Simulation summary

When Ga3PAsSb [P3m1] is calculated with DFT (LDA), the lattice parameter a is 4.023 angstrom, the unit-cell edge length c is 9.882 angstrom, the mass per unit volume is 5.236 g/cc, the mean nearest-neighbour distance is 2.414 angstrom and the smallest interatomic separation is 2.345 angstrom. When an In<sub>Ge</sub> center (site 2 of 3) in Ge<sub>3</sub>Si<sub>7</sub> [Cm, no. 8] (16.7% In doping) is calculated with DFT-PBE, the lattice parameter a is 13.15 angstrom, the unit-cell parameter b is 3.902 angstrom, the unit-cell edge length c is 9.743 angstrom, the mean distance between the dopant and its 4 nearest neighbours is 2.597 angstrom and the relative variation of the volume per atom is 2.096 %. When a (1 1 0)-oriented zinc-blende cadmium selenide surface [F-43m, no. 216] (slab thickness = 17.2 Å) is calculated with HSE06@PBE, the calculated VBM–CBM gap is 1.77 eV. As measured, bulk CdSe (zincblende, F-43m) has a band gap of 1.67 eV. When a Br<sub>Te</sub> center in Pt<sub>2</sub>S<sub>2</sub>SeTe [Pm, no. 6] (1/4 substitution) is calculated with PET-MAD-S 1.6 (machine-learned potential) (remark: doubtful: it includes the strain energy of another functional's geometry), the substitution energy E<sub>sub</sub> is 0.23 eV. We ran DFT (LDA) on the (010) surface of MoPt2-type VPt2 [Immm] (7.6 Å film) and found that its workfunction is 5.12 eV. We ran DFT-PBEsol on a (11-20)-oriented Al<sub>2</sub>AsSb surface [R3m, no. 160] (slab thickness = 6.3 Å) (remark: doubtful: it includes the strain energy of another functional's geometry) and found that its surface energy γ is 0.73 J m-2. When the (0001) surface of alpha-quartz SiO2 [P3121] (7.3 Å film) is calculated with HSE06@PBE, the calculated direct band gap is 5.582 eV. When bulk SiO2 (P42/mnm) is measured, the optical gap is 8.75 eV (single crystal, 290 K, optical absorption threshold). When the (110) surface of AlN [F-43m] (18.6 Å film) is calculated with HSE06@PBE, the calculated direct band gap is 4.217 eV. Experimentally, AlN (F-43m) has a smallest direct gap of 5.93 eV (film, spectroscopic ellipsometry). When a (0 1 0)-oriented Pt<sub>4</sub>GeSi surface [C2/m, no. 12] (slab thickness = 8.0 Å) is calculated with PBE+rVV10L (remark: doubtful: it includes the strain energy of another functional's geometry), the surface energy γ is 1.72 J m-2. When a Sb<sub>Se</sub> center (site 3 of 6) in WMoTeSe<sub>3</sub> [P1, no. 1] (1/12 substitution) is calculated with MACE-MPA-0 (machine-learned potential) (remark: doubtful: it includes the strain energy of another functional's geometry), the substitution energy E<sub>sub</sub> is 1.51 eV. When a V<sub>La</sub> (q = 0) center in LaRu<sub>2</sub>Si<sub>2</sub> [I4/mmm, no. 139] (periodic cell with 25 atoms) is calculated with DFT-PBEsol, the average outward relaxation of the first-neighbor shell around the defect is -0.004 angstrom and the maximum host-atom displacement is 0.016 angstrom. We ran PBE+D3 on MgCdZnS<sub>2</sub>O [Cmc2<sub>1</sub>, no. 36] (remark: doubtful: it includes the strain energy of another functional's geometry) and found that its excess enthalpy over a mechanical mixture of Cmc21 MgCdZnO<sub>3</sub> and Cmc21 MgCdZnS<sub>3</sub> is 3.451 meV/atom.